First-principles data

Formula & Space group & Case & Functional & Remark & Result & experiment \\
\hline
Cd2HgZnSe3S & Pmm2 & - & hybrid DFT (HSE06) & - & cell parameter a 4.193 Å; lattice constant b 8.483 Å; length of lattice vector c 5.977 Å; density 5.933 g/cm³; mean nearest-neighbour distance 2.529 Å; mean Se–neighbor distance (4 nearest neighbors) 2.621 Å & - \\
RhO2F6 & P-1 & at 4 gigapascals & rVV10 & - & cell volume per atom 11.6 Å³/atom & RhO2F6 (P-1) at ambient pressure: volume 12.90 Å³/atom (diffraction) \\
YTlS2 & R-3m & - & DFT-PBEsol & - & cell volume per atom 25.1 Å³/atom & - \\
TaAu2 & I4/mmm & - & DFT (r2SCAN) & - & cell volume per atom 17.3 Å³/atom & - \\
Lu3InS6 & R3 & - & r2SCANh & - & calculated direct band gap 3.155 eV & - \\
Pt5In & P-62m & -1.6% (0001) biaxial strain & hybrid DFT (HSE06) & - & cell volume per atom 15.6 Å³/atom & - \\
Sc6Sn2C & P-3m1 & - & DFT (r2SCAN) & - & formation energy -0.70 eV atom⁻¹ & - \\
Zn6TiO8 & Fm-3m & - & DFT (r2SCAN) & - & min. optical phonon freq. at Γ (imag. as negative) 65.24 cm⁻¹; relative permittivity ε_r (electronic contribution, averaged over directions) 4.707; orientationally averaged refractive index in the long-wavelength limit 2.170; optical birefringence (extraordinary minus ordinary) 0.000 & - \\
BeSe & P-3m1 & - & N12 & doubtful: it includes the strain energy of another functional's geometry & formation energy -0.64 eV atom⁻¹ & - \\
ordered GeS0.5Se0.5 & R-3m & - & DFT-PBEsol & - & min. optical phonon freq. at Γ (imag. as negative) -84.34 cm⁻¹ & - \\
Zr4AgGa & I422 & - & DFT (r2SCAN) & - & density 7.222 g/cm³; mean nearest-neighbour distance 2.828 Å & - \\
Ba3SrZn4O8 & Pm & - & DFT-PBEsol & doubtful & hole conductivity effective mass (directional harmonic mean) 1.549 m0 & - \\